crystal; symmetry; case; method; remark; result; measured
In1 Mg5; P-62m; +1.5% uniaxial strain along [0001]; LDA (VWN); -; density of states N(E) averaged over approximately E_F ± 0.2 eV 0.464 states/eV per atom; -
Hf1 Ta1 Te4; -; sheet, +1% biaxial strain in its plane; PBEsol; -; electron work function 4.55 eV; -
N2 Ru1 Sr1; P4/nmm; on the lattice of SrSnN2; r²SCAN; -; density of states N(E) averaged over approximately E_F ± 0.2 eV 0.596 states/eV per atom; -
Ga2B2N3Sb; Amm2; -; PET-OMAD-S (machine-learned potential); -; ΔH_f -0.06 eV/atom; -
ordered Mg0.5Cd0.5S; R3m; -; SevenNet-0+D3(BJ) (machine-learned potential); -; mean atomic volume 23.7 Å^3/atom; -
ordered In0.5Ga0.5P0.5As0.5; Pm; +3% biaxial strain in the (100) plane; PBEsol; -; "distance from indium to the furthest atom in its first coordination sphere 2.661 Å; ε_⊥ (normal to the (100) plane) -1.573 %"; -
ordered In0.5Al0.5N; R3m; at 3 GPa; PBEsol; doubtful; relative permittivity ε_r (electronic contribution, averaged over directions) 6.509; -
C6 Eu2 Ni1 Pt2; Cmmm; -; PBE+U; -; maximum atom-resolved spin moment 6.660 μB; -
Co3Pt2Ni3; P4mm; -; PET-OMat-S (machine-learned potential); -; B_0 161 GPa; -
LiAsSe2; Cc; -; GW (G0W0@PBEsol); -; calculated minimum direct band gap 0.886 eV; band gap = 1.06 eV (powder)
La1 O3 Y1; P3m1; +1.5% biaxial strain in the (10-10) plane; mBJ; doubtful; orientationally averaged effective hole mass (harmonic average) 1.532 m_e; -
La1 Nb1 O7 Y2; Cmcm; -; HSE06@PBE; -; calculated VBM–CBM gap 4.95 eV; -